Simulation summary

Cu2InO2ScTe2 [P4mm] by HSE06 -> lowest optical phonon at the zone centre (negative if imaginary) 11.58 cm⁻¹
Cd5MgS6 [Cm], -1.2% biaxial strain in the (010) plane by r2SCAN+rVV10 -> volume 24 Å³ per atom
LuScAs2O8 [I-4m2] by TASK -> calculated band gap 5.5 eV
AgAsKRb [P2_1/m] by LDA -> mean electron effective mass 0.35 electron masses
L12 Pt3Ag [Pm-3m], +1.6% uniaxial strain along [001] by EAM (force field) -> volume 15 Å³ per atom [lab value: unstrained Pt3Ag (Pm-3m): volume = 14.83 Å³/atom (diffraction)]
HfZrMoCu [F-43m], on the lattice of HfZrMoIr by PBEsol -> density of states within about 0.2 eV of the Fermi level 0.706 states/eV per atom, mean Fermi velocity 4.235 10⁵ m/s, Drude plasma energy (mean over directions) 4.815 eV, resistivity times mean free path, ρλ (mean over directions) 10.12 10⁻¹⁶ Ω m²
AlAs2B [Pmm2], +3% biaxial strain in the (001) plane by LDA -> calculated band gap 0.0 eV
I2O2Pb2Zn [C2/m] by HSE06 -> calculated band gap 3.1 eV
WRh5Al4 [P4/mmm] by PBEsol (remark: without LO-TO splitting) -> highest zone-center phonon frequency 410 cm⁻¹
Se4SnZr [I-4] by PET-OMat-S (machine-learned potential) -> lowest optical phonon at the zone centre (negative if imaginary) 38.23 cm⁻¹, mean lattice thermal conductivity at 300 K 0.603 W/(m K), lattice thermal conductivity across the c axis at 300 K 0.566 W/(m K), lattice thermal conductivity along the c axis at 300 K 0.676 W/(m K), mean lattice thermal conductivity at 300 K with a single isotope of each element 0.606 W/(m K)
Cs2H6KRu [Fm-3m] by LDA -> elastic constant C44 16.11 GPa, Poisson's ratio (Hill average) 0.266, longitudinal speed of sound in a polycrystal 3.317 km/s, transverse speed of sound in a polycrystal 1.873 km/s, elastic Debye temperature 245.3 K
Ag2P4Sn2Sr3 [P-3m1] by optB88-vdW (remark: doubtful: it includes the strain energy of another functional's geometry) -> formation energy -0.5 eV per atom
Hf2RuN3 [Immm], on the lattice of Hf2NbN3 by HSE06 -> calculated band gap 0.0 eV
C3CdLi2Ti6 [Cm] by GAM -> formation energy -0.1 eV per atom
cubic cadmium(II) fluoride by TM (remark: doubtful: it includes the strain energy of another functional's geometry) -> formation energy -2.3 eV per atom [lab value: formation enthalpy = -700 kJ/mol (298 K, thermochemical tables)]
BiLa2O2PPd2 [P4mm] by optB88-vdW (remark: doubtful: it includes the strain energy of another functional's geometry) -> formation energy -1.9 eV per atom